Compound & Symmetry & expt. & Method & Atomic volume [A^3/atom] \\
\hline
tetragonal YBiV₂O₈ & No. 119 & - & DFT (PBEsol) & 13.7 \\
rhombohedral Hg₄Sr₃ZnO₈ & No. 166 & - & r2SCAN+D3(BJ) & 18.0 \\
monoclinic Ru₂CoNiGe₄ & No. 8 & - & PET-OMat-S (machine-learned potential) & 14.5 \\
monoclinic Hf₃TiS₄Se₄ & No. 8 & - & rVV10 & 23.6 \\
monoclinic CoPdNi₃ & No. 8 & - & PET-OMat-S (machine-learned potential) & 11.8 \\
monoclinic TaNb₂W₈ & No. 12 & - & r2SCAN meta-GGA & 16.4 \\
orthorhombic CrGaSe₃ & No. 36 & CrGaSe3 (Pnma): volume = 23.41 Å³/atom (diffraction) & r2SCAN+rVV10 & 22.4 \\
tetragonal LaYPo₂ & No. 123 & - & r2SCAN+rVV10+SOC & 33.9 \\
Hf2ZrCu5 & I4/mmm & - & DFT (PBEsol) & 15.1 \\
trigonal Y₂CI₂ & No. 164 & - & HSE06+D3 & 27.2 \\
orthorhombic V₁₆ON & No. 65 & - & PET-OMAD-S (machine-learned potential) & 12.1 \\
tetragonal CdSnAs₂ & No. 115 & - & r2SCAN meta-GGA & 28.4 \\
tetragonal Ga₂SiTe & No. 122 & - & PET-OMAD-S (machine-learned potential) & 25.4 \\
K4PdAs2 & R-3m & - & DFT (PBEsol) & 34.7 \\
monoclinic ZrNbNiSi₂ & No. 12 & - & DFT (PBEsol) & 14.8 \\
orthorhombic TiNbAl₃Pt₃ & No. 25 & - & PET-OMAD-S (machine-learned potential) & 15.3 \\